r2SCAN+rVV10 predicts that LaAu4 (#139) has a volume of 21.3 Å³ per atom.
r²SCAN predicts that VReO6 (#1) has a volume of 12.4 Å³ per atom.
r2SCAN+rVV10 gives LiSi7S (#164) a volume of 19.4 Å³ per atom.
r2SCAN+rVV10 gives K3NbWO7 (#36) a volume of 14.0 Å³ per atom.
r²SCAN predicts that CrB-type niobium monoboride (#63) has a volume of 11.4 Å³ per atom. In experiments on NbB (Cmcm), the volume is 11.39 Å³/atom (diffraction).
r2SCAN+rVV10 predicts that 6R-tantalum(IV) sulfide (spin polarization neglected) has a volume of 19.3 Å³ per atom. In experiments on TaS2 (Fmm2), the volume is 35.06 Å³/atom (diffraction).
r²SCAN predicts that CaHg3 (#194) has a volume of 24.6 Å³ per atom.
r2SCAN+D4 gives SbSeCl (#12) a volume of 28.0 Å³ per atom.
r²SCAN predicts that Mo3SiP5 (#157) has a volume of 16.2 Å³ per atom.
r2SCAN+rVV10 gives RbSeCN (#8) a volume of 25.1 Å³ per atom.
r2SCAN+rVV10 predicts that Cs3CdI4Cl (#140) has a volume of 44.0 Å³ per atom.
r²SCAN predicts that MgRh (P-6m2) has a volume of 15.1 Å³ per atom. In experiments on MgRh (Pm-3m), the volume is 14.88 Å³/atom (diffraction).
r²SCAN predicts that CaPd2Tl (Fm-3m) has a volume of 19.5 Å³ per atom.
DFT-LDA gives Ba2Sc2Pb2O (#139) a volume of 26.2 Å³ per atom.
r2SCAN+rVV10 gives Pd3Sb4S4 (R3) a volume of 20.8 Å³ per atom.
HSE gives SrCaPt (Pnma) a volume of 28.9 Å³ per atom.
r2SCAN+rVV10 gives silver gallium diselenide (AgGaSe2) (#115) a volume of 24.4 Å³ per atom. In the lab, AgGaSe2 (I-42d) shows a volume of 24.42 Å³/atom (diffraction).
HSE gives Sr4SnS5 (#139) a volume of 26.9 Å³ per atom.
r2SCAN+rVV10 gives Cs2TlScF6 (#225) a volume of 20.1 Å³ per atom.
rev-vdW-DF2 gives LiI·H2O (#51) a volume of 15.8 Å³ per atom.
GGA-PBEsol gives PtZnGe (R-3m) a volume of 17.2 Å³ per atom.
r²SCAN predicts that Ag2YBiS4 (R-3m) has a volume of 21.8 Å³ per atom.
r²SCAN gives SrPb (Cmcm) a volume of 36.5 Å³ per atom. Experiment gives SrPb (Cmcm) a volume of 35.66 Å³/atom (diffraction).
r²SCAN predicts that HfOS (P213) has a volume of 15.3 Å³ per atom.